Calculated properties

Formula	Symmetry	Case	Method	Remark	Result	observed
rhombohedral Ta4C3	R3m	-	DFT (r2SCAN)	-	crystal density 14.67 g/cm³; signed distance to the hull of all other phases (positive above) 59 meV per atom; crystal binding energy relative to isolated atoms 8.42 eV per atom; total DOS at the Fermi energy 0.19 per eV per atom	-
trigonal MgGeTeO6	P-31c	-	DFT (r2SCAN)	-	crystal density 5.49 g/cm³; signed distance to the hull of all other phases (positive above) -5 meV per atom; crystal binding energy relative to isolated atoms 4.55 eV per atom	-
trigonal Ca2Ga2SeS4(0001)	P-3m1	-	r2SCAN+rVV10	-	ionization potential 5.5 eV	-
orthorhombic Sc2TiO5	Cmc2_1	-	DFT (r2SCAN)	-	maximum directional lattice thermal conductivity at 300 K from the Boltzmann transport equation with r2SCAN 9.47 W/(m K)	-
rhombohedral Zr2Cu2Zn15	R-3m	-	DFT (r2SCAN)	-	crystal density 7.81 g/cm³; signed distance to the hull of all other phases (positive above) 20 meV per atom; crystal binding energy relative to isolated atoms 2.35 eV per atom; total DOS at the Fermi energy 0.26 per eV per atom	-
orthorhombic Y2MnS4	Cmc2_1	-	hybrid DFT (HSE06)	-	theoretical smallest direct band-gap energy E_g,dir 2.25 eV; theoretical E_gap with SO coupling 2.11 eV	-
tetragonal Cu2TeBr	I-42d	-	anisotropic Eliashberg theory in r2SCAN	-	Tc within anisotropic Migdal-Eliashberg theory at the r2SCAN level 3.7 K	-
cubic Y2Mn2O7	Fd-3m	-	Meep, on r2SCAN with the gap of HSE06	-	extinction ratio of the wire-grid polariser at a wavelength of 193 nm 17.9 dB; wire-grid transmittance T at λ = 193 nm 29 %	-
rhombohedral Sc2Cu2Zn15	R-3m	-	linear response in r2SCAN	-	λ_ep 0.44	-
Fe2Ni7	P-31m	(0001) surface	DFT (r2SCAN)	-	E_surf 2.0 J/m²	-
Ca3Pt4Cd8	Fm-3m	-	DFT (r2SCAN)	-	atomic volume 21 Å3/atom	volume = 20.55 Å³/atom (293 K, diffraction)
tetragonal MgCdGe2P4	I-4	-	hybrid DFT (HSE06)	-	atomic volume 22 Å3/atom	-
orthorhombic BiIn2Te3	Immm	-	r2SCAN+rVV10	-	shear elastic modulus 19 GPa; tensile modulus 49 GPa	-
Ta2Al4C5	R-3m	-	r2SCAN, from the optical spectrum	-	Drude plasma frequency 2.97 eV	-
hexagonal Ca5(AsO4)3F	P6_3/m	-	DFT (r2SCAN)	-	atomic volume 14 Å3/atom	Ca5(AsO4)3F (P-1): volume = 13.46 Å³/atom (diffraction)
monoclinic AgGeSiP3	Cm	-	r2SCAN+rVV10	-	atomic volume 20 Å3/atom	-
trigonal U2Rh12Si7	P-3	-	r2SCAN, with independent particles	-	film extinction coefficient at 365 nm 2.44; index of refraction of the film at 365 nm 2.33	-
tetragonal BeZnSn2As4(102)	I-42m	-	r2SCAN+rVV10	-	ionization potential 5.3 eV	-
monoclinic Cu2CdSnTeS3(20-1)	Cm	-	DFT (r2SCAN)	may be polar	E_surf 0.4 J/m²	-
Ca4Bi2O	I4/mmm	-	AMSET without the carriers' screening of phonons (r2SCAN's bands fitted to HSE06's, with spin-orbit coupling)	-	hole mobility at 600 K (AMSET) 31 cm²/Vs; (S²σ)_max for hole doping (AMSET, T = 600 K) 6.1 μW/(cm K²); AMSET-predicted Seebeck coefficient α at n_h = 10¹⁹ cm⁻³ and T = 600 K 281 uV/K; peak p-type ZT at 600 K with an assumed lattice thermal conductivity 0.28; hole mobility μ_h at 600 K along the second-highest-mobility axis (AMSET) 35 cm²/Vs; hole POP scattering rate at 600 K (undoped crystal) 178.4 per ps	-
orthorhombic RbSeO2F	Pnma	-	r2SCAN+rVV10	-	crystal density 4.00 g/cm³; signed distance to the hull of all other phases (positive above) -31 meV per atom; crystal binding energy relative to isolated atoms 3.72 eV per atom	-
orthorhombic MgSiN2	Pna2_1	-	DFT (r2SCAN)	without LO-TO splitting	top zone-centre optical mode 968 cm-1	highest zone-centre phonon = 1026 cm⁻¹ (wurtzite-derived orthorhombic, powder, Raman)
B3 AlAs	-	-	strained cells' stresses (r2SCAN)	-	longitudinal elastic constant supplied to AMSET 136 GPa	-
tetragonal FeIr4Al5	P4/mmm	-	DFT (r2SCAN)	-	crystal density 12.26 g/cm³; signed distance to the hull of all other phases (positive above) 21 meV per atom; crystal binding energy relative to isolated atoms 6.00 eV per atom; total DOS at the Fermi energy 0.15 per eV per atom	-